Computed values

Task: estimate the BLYP result for CaC2N2SeS (P-1) (remark: doubtful: it includes the strain energy of another functional's geometry).
Answer: formation energy -0.51 eV per atom

Q: What does TPSS give for Ti2IrB2 (P4/mbm)?
A: The formation energy is -0.98 eV per atom.

Task: estimate the MS-PBEl result for Ir2CuAl (P4/mmm).
Answer: formation energy -0.38 eV per atom

Task: estimate the GGA-PBEsol result for MoB2 (I41/amd).
Answer: formation energy -0.35 eV per atom
When MoB2 (phase not stated) is measured, the formation enthalpy is -23 kcal/mol (298 K).

Task: estimate the GGA-PBEsol result for Bi2Te5 (Fdd2).
Answer: formation energy 0.00 eV per atom

Task: estimate the DFT-LDA result for AgYPd2 (P4/mmm).
Answer: formation energy -0.59 eV per atom

Task: estimate the r²SCAN+SOC result for In3GaP3Sb (Pmm2).
Answer: formation energy -0.31 eV per atom

Q: What does PET-MAD-S 1.6 (machine-learned potential) give for Hf3Ge (Pm-3m)?
A: The formation energy is -0.33 eV per atom.

Task: estimate the GGA-PBEsol result for Ga2LuAlS6 (R3).
Answer: formation energy -1.04 eV per atom

Task: estimate the MACE-MPA-0 (machine-learned potential) result for NiCuAl (Imma).
Answer: formation energy -0.09 eV per atom

Q: What does PBEsol+D3(BJ) give for MgHg3S2SeTe (Cm) (remark: doubtful: it relaxed to a cell whose proportions differ from the given one's by over 8%)?
A: The formation energy is -0.46 eV per atom.

Task: estimate the GGA-PBEsol result for Ti3MoCo2 (Fmm2).
Answer: formation energy -0.25 eV per atom

Q: What does r²SCAN give for InAl4N2As3 (I-4m2)?
A: The formation energy is -0.55 eV per atom.

Q: What does RPA@r²SCAN give for LaHI2 (R3m)?
A: The formation energy is -1.58 eV per atom.

Task: estimate the PET-OMat-S (machine-learned potential) result for TiGaN2 (R3m).
Answer: formation energy -0.92 eV per atom

Q: What does SG4 give for Sn3SeS5 (P3m1) (remark: doubtful: it includes the strain energy of another functional's geometry)?
A: The formation energy is -0.41 eV per atom.

Q: What does HSE give for ScPb (Cmcm)?
A: The formation energy is -0.45 eV per atom.

Q: What does r²SCAN-L give for BiInS3 (P2_1/m) (remark: doubtful: it includes the strain energy of another functional's geometry)?
A: The formation energy is -0.60 eV per atom.

Task: estimate the r²SCAN+D3(BJ) result for thortveitite-type Y2Si2O7.
Answer: formation energy -3.55 eV per atom

Q: What does r²SCAN give for Cu2VTe4 (P-42m) (remark: doubtful: it includes the strain energy of another functional's geometry)?
A: The formation energy is -0.20 eV per atom.

Q: What does SCAN+rVV10 give for AuAl4Si (P4/mmm)?
A: The formation energy is -0.29 eV per atom.

Task: estimate the DFT-LDA result for Sn2CSi5 (Cmm2) (remark: doubtful: it includes the strain energy of another functional's geometry).
Answer: formation energy 0.35 eV per atom

Q: What does HSE give for MgZrAuAg (F-43m)?
A: The formation energy is -0.39 eV per atom.

Q: What does GAM give for Hg4Zn3Se2Te5 (R3m)?
A: The formation energy is -0.16 eV per atom.

Q: What does optB88-vdW give for cubic Ti2C (remark: doubtful: it includes the strain energy of another functional's geometry)?
A: The formation energy is -0.76 eV per atom.

Q: What does rVV10 give for SnIn4Te7 (P-3m1)?
A: The formation energy is -0.24 eV per atom.

Task: estimate the rev-vdW-DF2 result for LuVN2 (P6_3/mmc) (remark: doubtful: it includes the strain energy of another functional's geometry).
Answer: formation energy -1.58 eV per atom

Q: What does r²SCAN+rVV10 give for V6AlSn (Amm2) (remark: doubtful: it includes the strain energy of another functional's geometry)?
A: The formation energy is -0.15 eV per atom.

Q: What does HSE give for LaY2ZrO (P4/mmm) (remark: doubtful: it includes the strain energy of another functional's geometry)?
A: The formation energy is -1.09 eV per atom.

Task: estimate the rMS-RPBEl result for Co2Si (P-62m).
Answer: formation energy -0.35 eV per atom
As measured, Co2Si (Pnma) has a formation enthalpy of -123 kJ/mol (give or take 0.021, at 298 K, by Knudsen effusion mass spectrometry).

Q: What does PBEsol+SOC give for AcRhH6 (R-3m) (remark: doubtful: it includes the strain energy of another functional's geometry)?
A: The formation energy is -0.52 eV per atom.

Q: What does HSE give for LiNbO3-type MgSiO3 (remark: doubtful: it includes the strain energy of another functional's geometry)?
A: The formation energy is -2.76 eV per atom.
Measurements on MgSiO3 (enstatite, Pbca) find a formation enthalpy of -1550 kJ/mol (298 K).